Simulation summary

NiCu4P2 (Cmcm); r²SCAN+rVV10; volume per atom 12.7 Å3/atom
TlRbGe2Te3 (P213); r²SCAN+rVV10; volume per atom 34.7 Å3/atom
Mn2NiCu2 (P42/m); r²SCAN; volume per atom 12.3 Å3/atom
RuIrTeO6 (P21); r²SCAN+rVV10; volume per atom 11.7 Å3/atom
Y3PrH6 (R-3m); r²SCANh; volume per atom 14.3 Å3/atom
TiScSbO6 (Pna21); r²SCAN+rVV10; volume per atom 11.2 Å3/atom
Ga2Fe2Ge3 (I4/mmm); r²SCAN; volume per atom 15.9 Å3/atom
Fe2BaN2 (Ibam), NM calculation; r²SCAN; volume per atom 16.4 Å3/atom
BaSrCa2Si2 (Pmc21); r²SCAN; volume per atom 31.8 Å3/atom
SnZnBaSe4 (Fdd2); r²SCAN; volume per atom 30.6 Å3/atom
Pd2As (Cmc21); r²SCAN+rVV10; volume per atom 15.4 Å3/atom; vs observed: volume 14.98 Å³/atom (diffraction)
Fe7Co3Al10 (P2/m); GGA-PBEsol; volume per atom 11.4 Å3/atom
ZnCuO2 (Pna21); r²SCAN+U; volume per atom 11.4 Å3/atom
Rb6NiPd2Cr6Te12 (Fmmm); r²SCAN+rVV10; volume per atom 31.5 Å3/atom
PdTaY2S6 (Pnnm); r²SCAN+rVV10; volume per atom 20.3 Å3/atom
Ga5NiSr2Si (Amm2); r²SCAN; volume per atom 20.1 Å3/atom